DFT results

Al3B3As4Sb2 (space group P3m1) by PBEsol -> elastic stiffness coefficient c33 189.9 GPa, elastic stiffness coefficient c44 35.50 GPa, Poisson's ratio from the Hill-averaged bulk and shear moduli 0.281, empirically estimated Vickers hardness 6.256 GPa
RaBiO2I (space group Cmcm) by PBEsol (remark: without LO-TO splitting) -> highest-frequency Γ mode without LO–TO splitting 512 cm^-1
Ca4RhAu3 (space group R-3m), neutral Rh-on-Au antisite (14-fold site), 32-atom cell by r2SCAN -> mean density of states in a window of roughly ±0.4 eV centred on EF 0.428 states/eV per atom
InGa5Te3Se3, free-standing 2D crystal by HSE06 -> computed maximum gap around the Fermi energy 2.391 eV, computed HOMO-LUMO energy gap ΔEHL 2.391 eV
SrPO3F (strontium monofluorophosphate) (space group P2_1/c), neutral O vacancy (site 2 of 3), 24-atom supercell by r2SCAN -> average nearest-neighbor outward relaxation at the defect site -0.200 Å, maximum host-atom displacement Δr_max 0.210 Å
Nb12Al13Co (space group P2/m), two widely spaced dopants by PBEsol -> mean density of states in a window of roughly ±0.4 eV centred on EF 0.595 states/eV per atom
Zn2SiO4-V (space group Imma), Cu substituting for Si, 1 in 4 by r²SCAN+rVV10 -> ΔE_sub 8.89 eV
HfTiBi (space group Pnma), (001) surface, 9.1 Å film by rev-vdW-DF2 -> workfunction 4.12 eV
Zr2Co2Al (space group P4/mbm) by HSE06 -> mean density of states in a window of roughly ±0.4 eV centred on EF 0.583 states/eV per atom
BeCu2SnS4 (space group C2) by HSE06 -> onset energy of strong light absorption (abs. coeff. 10/μm) 2.460 eV, R at 589 nm 26.72 %, refractive index at a wavelength of 589 nm 3.120, extinction coefficient at 589 nm 0.236, refractive index at a wavelength of 193 nm 2.280, extinction coefficient at 193 nm 1.512
Ti2IrAl3 (space group P6_3/mmc), Ru substitutional on Ir, 1 in every 6 substituted by HSE06 -> mean density of states in a window of roughly ±0.4 eV centred on EF 0.423 states/eV per atom, spin polarization near EF 25.53 %, net spin magnetic moment per cell 14.37 μB, largest single-site spin moment (m_max) 1.102 μB
ordered Cd0.75Zn0.25S (space group Pm) by CAM-B3LYP -> computed maximum gap around the Fermi energy 4.893 eV, computed HOMO-LUMO energy gap ΔEHL 4.893 eV
copper molybdate-III(001) slab, 5.8 Å slab by r2SCAN (remark: not the ground state) -> γ_surf 0.37 J/m2
TiRh2Sn (space group I4/mmm) by r2SCAN (remark: doubtful: the average over energy may be far from the value at the Fermi level itself, and can even change the other way) -> mean density of states in a window of roughly ±0.4 eV centred on EF 0.539 states/eV per atom
RuB2 (ruthenium diboride) (space group Pmmn) by LDA -> mean density of states in a window of roughly ±0.4 eV centred on EF 0.258 states/eV per atom
Li2IrSi3(10-10) slab (space group P6_3/mmc), 12.9 Å slab by r²SCAN+SOC -> workfunction 3.77 eV
alpha-CsReO4 (space group I41/amd), (001) surface, 11.0 Å film by PBEsol -> E_vac − E_CBM 3.16 eV
WRu3Si2 (space group P4/mmm), neutral Ru vacancy (13-fold site), 24-atom supercell, referenced to the pure elements by r2SCAN (remark: doubtful) -> defect formation energy 2.73 eV
NbVIr6 (space group P-6m2) by MACE-MPA-0 (machine-learned potential) -> bulk modulus 339 GPa
TiN (titanium nitride), Al substitutional on Ti, 1 in every 16 substituted by LAK -> mean density of states in a window of roughly ±0.4 eV centred on EF 0.377 states/eV per atom
TaMoN(110) slab (space group P4/nmm), 10.8 Å slab by PBEsol -> γ_surf 2.58 J/m2
AgTlS (space group Pnma) by HSE06 -> computed maximum gap around the Fermi energy 1.078 eV, computed HOMO-LUMO energy gap ΔEHL 1.078 eV
211 MAX phase Nb2AlC by HSE06 -> mean density of states in a window of roughly ±0.4 eV centred on EF 0.288 states/eV per atom
Pb2MgGeSe3S (space group Pmm2) by PET-OMat-S (machine-learned potential) -> cell volume per atom 25.6 Å³ per atom
SrMn2Ge2 (space group I4/mmm) by r2SCAN -> unit cell dimension a 4.336 Å, c 11.12 Å [measured: a = 4.305, c = 10.929 Å (295 K, powder X-ray diffraction)]
Y6AuSe5(010) slab (space group C2/m), 18.2 Å slab by vdW-DF-C09 (remark: doubtful: it includes the strain energy of another functional's geometry) -> γ_surf 1.21 J/m2
full-Heusler MnCo2Si, Ga substitutional on Si, 1 in every 8 substituted by r²SCAN+rVV10 -> mean density of states in a window of roughly ±0.4 eV centred on EF 0.330 states/eV per atom, spin polarization near EF 79.63 %, net spin magnetic moment per cell 39.01 μB, largest single-site spin moment (m_max) 3.134 μB
CdI2-type titanium ditelluride, Cl substitutional on Te, 1 in every 18 substituted by vdW-DF-cx -> mean density of states in a window of roughly ±0.4 eV centred on EF 0.567 states/eV per atom
Cs2SnCl2At2 (space group I4/mmm) by HSE06 -> unit cell dimension a 5.672 Å, c 19.62 Å, crystallographic density Dx 4.606 g/cc, average distance from each atom to its closest neighbor 3.222 Å, shortest interatomic distance 2.836 Å
Hf5NbIn2 (space group C2/m), Mg substitutional on In, 1 in every 8 substituted by BEEF-vdW (remark: doubtful: it includes the strain energy of another functional's geometry) -> ΔE_sub 0.30 eV
Ba3SrCu4O6 (space group P1) by r2SCAN -> E_f -1.87 eV atom⁻¹
LiO (space group Pnma), (001) surface, 15.4 Å film by PBEsol -> γ_surf 0.96 J/m2